[MACE-MPA-0 (machine-learned potential)] CoCu2 (Fm-3m): VRH shear modulus G = 4.11 GPa, VRH-averaged elastic modulus E = 12.14 GPa, C11 = 94.52 GPa, C12 = 84.78 GPa, C44 = 3.67 GPa, Poisson's ratio (Voigt–Reuss–Hill average) = 0.477
[MACE-MPA-0 (machine-learned potential)] tetragonal Ga3SbS4 (I4/mmm, No. 139): VRH shear modulus G = 22.75 GPa, VRH-averaged elastic modulus E = 60.32 GPa, C11 = 120.6 GPa, C12 = 33.40 GPa, C13 = 28.12 GPa, C33 = 100.4 GPa
[SevenNet-0 (machine-learned potential)] monoclinic InGa4PSb4 (Cm, No. 8): VRH shear modulus G = 16.81 GPa, VRH-averaged elastic modulus E = 44.60 GPa, Poisson's ratio (Voigt–Reuss–Hill average) = 0.327, theoretical Vickers hardness (Hv, empirical model) = 2.538 GPa, longitudinal sound velocity vl (polycrystalline) = 3.549 km/s, vt (polycrystal) = 1.800 km/s
[PET-OMAD-S (machine-learned potential)] Cu6BrCl5 (P31m): VRH shear modulus G = 8.98 GPa, VRH-averaged elastic modulus E = 25.64 GPa, highest Γ-point phonon frequency of the simulation cell = 263.2 cm^-1, mixing enthalpy with respect to P63mc CuCl and P63mc CuBr = 2.026 meV/atom, Poisson's ratio (Voigt–Reuss–Hill average) = 0.428, longitudinal sound velocity vl (polycrystalline) = 3.909 km/s
[DFT-r2SCAN] GaAlO3 (R32): VRH shear modulus G = 129.2 GPa, VRH-averaged elastic modulus E = 329.9 GPa, C11 = 451.7 GPa, C12 = 179.4 GPa, C13 = 131.1 GPa, C33 = 433.6 GPa
[PET-MAD-S 1.6 (machine-learned potential)] wurtzite GaAs (P6_3mc, No. 186): VRH shear modulus G = 40.30 GPa, VRH-averaged elastic modulus E = 99.80 GPa, C11 = 122.6 GPa, C12 = 41.02 GPa, C13 = 25.58 GPa, C33 = 142.4 GPa [measured: GaAs (F-43m): shear modulus 46.6 GPa; GaAs (zincblende, F-43m): Young's modulus 120 GPa]
[SevenNet-l3i5 (machine-learned potential)] monoclinic ordered Mg0.6Zn0.4O (C2/m, No. 12): VRH shear modulus G = 82.18 GPa, VRH-averaged elastic modulus E = 209.8 GPa
[PET-OMat-S (machine-learned potential)] WPtNi (Imm2): VRH shear modulus G = 108.3 GPa, VRH-averaged elastic modulus E = 286.5 GPa, Poisson's ratio (Voigt–Reuss–Hill average) = 0.323, longitudinal sound velocity vl (polycrystalline) = 4.892 km/s, vt (polycrystal) = 2.504 km/s, θD from elastic constants = 346.3 K
[MEAM (force field)] awaruite (FeNi3): VRH shear modulus G = 94.71 GPa, VRH-averaged elastic modulus E = 242.6 GPa, Poisson's ratio (Voigt–Reuss–Hill average) = 0.281, longitudinal sound velocity vl (polycrystalline) = 6.017 km/s, vt (polycrystal) = 3.322 km/s, θD from elastic constants = 492.3 K [measured: FeNi3 (phase not stated): Debye temperature 400 K (calorimetric, approximate value, specific heat)]
[DFT-PBE] rocksalt SrTe: VRH shear modulus G = 22.70 GPa, VRH-averaged elastic modulus E = 56.02 GPa, C11 = 81.56 GPa, C12 = 11.80 GPa, C44 = 16.92 GPa, Poisson's ratio (Voigt–Reuss–Hill average) = 0.234
[r2SCAN+D3(BJ)] Ga2Al4P3Sb3 (Pm): VRH shear modulus G = 40.96 GPa, VRH-averaged elastic modulus E = 102.9 GPa, highest Γ-point phonon frequency of the simulation cell = 427.1 cm^-1, Poisson's ratio (Voigt–Reuss–Hill average) = 0.256, theoretical Vickers hardness (Hv, empirical model) = 6.186 GPa, longitudinal sound velocity vl (polycrystalline) = 5.571 km/s
[SevenNet-l3i5 (machine-learned potential)] InGa3Sb4 (P-43m): VRH shear modulus G = 16.38 GPa, VRH-averaged elastic modulus E = 41.45 GPa, highest Γ-point phonon frequency of the simulation cell = 176.6 cm^-1, mixing enthalpy with respect to F-43m InSb and F-43m GaSb = -0.447 meV/atom, Poisson's ratio (Voigt–Reuss–Hill average) = 0.265, theoretical Vickers hardness (Hv, empirical model) = 2.474 GPa
[MACE-MPA-0+D3(BJ) (machine-learned potential)] In8AlGaSb10 (Cm): VRH shear modulus G = 18.55 GPa, VRH-averaged elastic modulus E = 49.15 GPa, highest Γ-point phonon frequency of the simulation cell = 304.9 cm^-1, mixing enthalpy with respect to Imm2 In4GaSb5 and Imm2 In4AlSb5 = -0.383 meV/atom, Poisson's ratio (Voigt–Reuss–Hill average) = 0.325, theoretical Vickers hardness (Hv, empirical model) = 2.801 GPa
[PET-MAD-S 1.6 (machine-learned potential)] monoclinic Rb2CaHfSe4 (C2/m, No. 12): VRH shear modulus G = 26.72 GPa, VRH-averaged elastic modulus E = 65.52 GPa
[PET-OMat-S (machine-learned potential)] Cd3Zn5S8 (Pm): VRH shear modulus G = 25.28 GPa, VRH-averaged elastic modulus E = 66.69 GPa, highest Γ-point phonon frequency of the simulation cell = 317.5 cm^-1, Poisson's ratio (Voigt–Reuss–Hill average) = 0.319, longitudinal sound velocity vl (polycrystalline) = 4.714 km/s, vt (polycrystal) = 2.430 km/s
[PET-OMat-S (machine-learned potential)] tetragonal YVAl6 (I4mm, No. 107): VRH shear modulus G = 59.14 GPa, VRH-averaged elastic modulus E = 145.0 GPa, C11 = 147.4 GPa, C12 = 66.81 GPa, C13 = 50.94 GPa, C33 = 162.3 GPa
[SevenNet-l3i5 (machine-learned potential)] MnVO4 (Cmmm): VRH shear modulus G = 76.89 GPa, VRH-averaged elastic modulus E = 205.4 GPa, Poisson's ratio (Voigt–Reuss–Hill average) = 0.336, longitudinal sound velocity vl (polycrystalline) = 8.150 km/s, vt (polycrystal) = 4.053 km/s, θD from elastic constants = 627.6 K
[DFT-PBEsol] YScTa2O8 (P2): VRH shear modulus G = 49.87 GPa, VRH-averaged elastic modulus E = 133.0 GPa, highest Γ-point phonon frequency of the simulation cell = 810.4 cm^-1, mixing enthalpy with respect to P2/c YTaO4 and P2/c ScTaO4 = 21.51 meV/atom, Poisson's ratio (Voigt–Reuss–Hill average) = 0.334, longitudinal sound velocity vl (polycrystalline) = 5.286 km/s
[PET-MAD-S 1.6 (machine-learned potential)] Au8Pd4InBi3 (I4/mmm): VRH shear modulus G = 9.95 GPa, VRH-averaged elastic modulus E = 29.02 GPa, highest Γ-point phonon frequency of the simulation cell = 135.4 cm^-1, mixing enthalpy with respect to P4/mmm Au2PdIn and P4/mmm Au2PdBi = 6.358 meV/atom
[PET-OMat-S (machine-learned potential)] orthorhombic HfNb2VO8 (Pmmm, No. 47): VRH shear modulus G = 77.21 GPa, VRH-averaged elastic modulus E = 205.5 GPa, highest Γ-point phonon frequency of the simulation cell = 795.3 cm^-1, Poisson's ratio (Voigt–Reuss–Hill average) = 0.331, longitudinal sound velocity vl (polycrystalline) = 7.022 km/s, vt (polycrystal) = 3.530 km/s
[PET-MAD-S 1.6 (machine-learned potential)] trigonal ordered ZnSe0.5Te0.5 (P3m1, No. 156): VRH shear modulus G = 26.11 GPa, VRH-averaged elastic modulus E = 67.22 GPa, C11 = 88.49 GPa, C12 = 36.51 GPa, C13 = 29.27 GPa, C33 = 107.0 GPa
[SevenNet-0 (machine-learned potential)] monoclinic Sn6Ge8Si5C (Pm, No. 6): VRH shear modulus G = 18.03 GPa, VRH-averaged elastic modulus E = 48.83 GPa, highest Γ-point phonon frequency of the simulation cell = 523.6 cm^-1, mixing enthalpy with respect to R3m Sn3Ge4Si3 and R3m Sn3Ge4C3 = 29.36 meV/atom, Poisson's ratio (Voigt–Reuss–Hill average) = 0.354, theoretical Vickers hardness (Hv, empirical model) = 2.723 GPa
[GFN1-xTB (tight binding)] monoclinic Al3Ga3P2As3Sb (Cm, No. 8): VRH shear modulus G = 28.77 GPa, VRH-averaged elastic modulus E = 75.06 GPa, highest Γ-point phonon frequency of the simulation cell = 368.5 cm^-1, mixing enthalpy with respect to Cm Ga6P2As3Sb and Cm Al6P2As3Sb = -32.99 meV/atom, Poisson's ratio (Voigt–Reuss–Hill average) = 0.305, theoretical Vickers hardness (Hv, empirical model) = 4.344 GPa
[MACE-MPA-0 (machine-learned potential)] orthorhombic ordered Sn0.5Si0.5O2 (C222_1, No. 20): VRH shear modulus G = 19.84 GPa, VRH-averaged elastic modulus E = 44.29 GPa, Poisson's ratio (Voigt–Reuss–Hill average) = 0.116, longitudinal sound velocity vl (polycrystalline) = 3.747 km/s, vt (polycrystal) = 2.469 km/s, θD from elastic constants = 307.5 K
[PET-OMat-S (machine-learned potential)] orthorhombic ordered MnGa0.5Al0.5 (Pmmm, No. 47): VRH shear modulus G = 79.33 GPa, VRH-averaged elastic modulus E = 196.4 GPa
[SevenNet-0 (machine-learned potential)] rhombohedral Ca2Ir3O8 (R-3m, No. 166): VRH shear modulus G = 27.82 GPa, VRH-averaged elastic modulus E = 76.48 GPa, C11 = 189.6 GPa, C12 = 123.1 GPa, C13 = 67.27 GPa, C33 = 102.7 GPa
[SevenNet-0+D3(BJ) (machine-learned potential)] In4Si3GeO14 (R-3m): VRH shear modulus G = 84.88 GPa, VRH-averaged elastic modulus E = 225.8 GPa, highest Γ-point phonon frequency of the simulation cell = 838.8 cm^-1, Poisson's ratio (Voigt–Reuss–Hill average) = 0.330, longitudinal sound velocity vl (polycrystalline) = 7.266 km/s, vt (polycrystal) = 3.661 km/s
[DFT-r2SCAN] cubic BN (F-43m, No. 216): VRH shear modulus G = 402.2 GPa, VRH-averaged elastic modulus E = 898.9 GPa, C11 = 820.4 GPa, C12 = 177.2 GPa, C44 = 467.1 GPa, Poisson's ratio (Voigt–Reuss–Hill average) = 0.117 [measured: shear modulus 399 GPa (zincblende, single crystal, Brillouin scattering), Young's modulus 890 GPa (cubic), C11 820 GPa (cubic, 298 K), C12 190 GPa (cubic (c-BN)), C44 480 GPa (cubic), Poisson's ratio 0.12 (single crystal, dense-aggregate value from single-crystal elastic constants)]
[DFT-PBE] orthorhombic ordered Cd0.75Zn0.25S (Pmm2, No. 25): VRH shear modulus G = 20.31 GPa, VRH-averaged elastic modulus E = 54.42 GPa
[EAM (force field)] monoclinic PdNiAuAg (Cm, No. 8): VRH shear modulus G = 39.89 GPa, VRH-averaged elastic modulus E = 110.3 GPa, Poisson's ratio (Voigt–Reuss–Hill average) = 0.382
[SevenNet-l3i5 (machine-learned potential)] orthorhombic Ti3Co2Si3 (Cmcm, No. 63): VRH shear modulus G = 68.59 GPa, VRH-averaged elastic modulus E = 181.2 GPa
[PET-MAD-S 1.6 (machine-learned potential)] trigonal AuCuSnBi (P3m1, No. 156): VRH shear modulus G = 25.85 GPa, VRH-averaged elastic modulus E = 70.14 GPa, C11 = 115.8 GPa, C12 = 67.99 GPa, C13 = 59.27 GPa, C33 = 129.8 GPa